According to r2SCAN, 3C-GeC has an average volume per atom of 12 Å³ per atom.

At the r2SCAN level, Hf3Ti3Cr2N8 (Immm) shows an average volume per atom of 10 Å³ per atom.

According to MACE-MPA-0 (machine-learned potential), cubic SrSnO3 has an average volume per atom of 14 Å³ per atom. As measured, SrSnO3 (Pnma) has a volume of 13.07 Å³/atom (diffraction).

At the PBEsol level, CaCu5-type YNi5 shows an average volume per atom of 13 Å³ per atom. Measurements on YNi5 (P6/mmm) find a volume of 13.65 Å³/atom (diffraction).

According to MACE-MPA-0 (machine-learned potential), SrCa5 (C2/m) has an average volume per atom of 44 Å³ per atom.

According to r2SCAN, triclinic Zr4Se5S3 (No. 1) has an average volume per atom of 22 Å³ per atom.

At the PBE level, hexagonal Ge3Sn3P8 (No. 174) shows an average volume per atom of 27 Å³ per atom.

At the SevenNet-0 (machine-learned potential) level, monoclinic Pd7Se2 (No. 14) shows an average volume per atom of 16 Å³ per atom. When Pd7Se2 (P21/c) is measured, the volume is 15.46 Å³/atom (diffraction).